Calculated properties

According to AFQMC, Al₂SSe₂ (space group Cm, no. 8) has a crystal binding energy relative to isolated atoms of 4.209 eV/atom.
According to HSE06, Mg2Cd2STe3 (space group Pmm2) has a mean atomic volume of 31.6 Å^3/atom.
According to HSE06, Br₂CrH₄O₂ (space group C2/m, no. 12) (remark: doubtful: it relaxed to a cell whose proportions differ from the given one's by over 8%) has a magnetization M of 0.44 Bohr magnetons per atom.
According to HSE06, BaNiRhP2 (space group I-4m2) (remark: without LO-TO splitting) has a highest Γ-point phonon frequency of 368 cm-1.
At the WC level, NiAs-type PtSn (space group P63/mmc) (-0.8% biaxial strain in the (11-20) plane) shows a mean atomic volume of 20.3 Å^3/atom. When unstrained PtSn (P63/mmc) is measured, the volume is 19.78 Å³/atom (diffraction).
At the PBEsol level, AlCo₉Ga₂ (space group Immm, no. 71) shows a mean atomic volume of 11.0 Å^3/atom.
At the HSE06 level, Lu₃S₈Y (space group P1, no. 1) shows a computed direct gap E_g,dir of 3.068 eV.
At the rev-vdW-DF2 level, Br₄K₂Sn (space group C2/m, no. 12) (remark: doubtful: it relaxed to a cell whose proportions differ from the given one's by over 8%) shows a lowest ω_opt(Γ) (< 0 if imaginary) of 34.94 cm-1.
According to r²SCAN, AlB₃Ga₂N₂P₄ (space group Cm, no. 8) (+1.5% biaxial strain parallel to (001)) (remark: without LO-TO splitting) has a highest Γ-point phonon frequency of 895 cm-1.
According to SOGGA11, Cu₂Ta₃ (space group I4/mmm, no. 139) (P = 4 GPa) has a density of states within about 0.2 eV of the Fermi energy of 0.582 states/eV per atom.
At the PBEsol level, Cs2Sn2Br5Cl (space group Pmc21) shows a computed E_gap of 2.30 eV.
According to PBEsol, GaAlSb2 (space group Pmm2) has an enthalpy of formation of -0.12 eV/atom.
According to PBEsol, AgAl₂AuO₄ (space group P3̄m1, no. 164) (superlattice, 2/2 stacking) has an enthalpy of formation of -2.02 eV/atom.
At the r²SCAN level, Au₄Li (space group I4/mmm, no. 139) (lattice parameters set to Au₄Cu values) shows an out-of-plane (c-axis) ρλ product of 10.99 10⁻¹⁶ Ω m².
At the PET-OMat-S (machine-learned potential) level, GaLaPd₂ (space group R3̄m, no. 166) shows a lowest ω_opt(Γ) (< 0 if imaginary) of 82.95 cm-1.
According to r²SCAN, LaS₄Sc₃ (space group Pm3̄m, no. 221) has a mean atomic volume of 20.2 Å^3/atom.
At the r²SCAN level, Ba2Zn2Al (space group Immm) shows an enthalpy of formation of -0.25 eV/atom.
At the HSEsol+SOC level, C₃HfNbTa (space group P3m1, no. 156) (+2.4% biaxial strain parallel to (112̄0), zero out-of-plane strain) shows a computed E_gap of 0.00 eV.
According to MS-PBEl, AgCuZr₂ (space group P4mm, no. 99) has a mean atomic volume of 18.7 Å^3/atom.
At the r²SCAN level, As₄CdGe₂Mg (space group I4̄, no. 82) (uniaxial [100] strain of +2%) shows a total energy per atom referenced to zero strain of 1.840 meV atom⁻¹ and a uniaxial stress σ (positive in tension) of 1.206 GPa.
At the optPBE-vdW level, Mg₅O₆Zn (space group P4̄m2, no. 115) shows a computed E_gap of 2.41 eV.
At the PBEsol level, CaAl2Sb2 (space group R-3m) shows an enthalpy of formation of -0.39 eV/atom.
At the MS0 level, Cu₃RbSSe (space group P3m1, no. 156) shows an average electron effective mass of 0.44 m₀.
According to r²SCAN, CuGaMn (space group P6₃/mmc, no. 194) (+2.4% biaxial strain parallel to (112̄0)) has a lattice parameter a of 4.222 angstrom, a lattice constant c of 5.558 angstrom, a density ρ of 7.428 g cm⁻³, an avg. NN distance r_NN of 2.522 angstrom, a distance from copper to the closest atom in its first coordination shell of 2.405 angstrom and a distance from Cu to its farthest first-shell neighbor of 2.846 angstrom.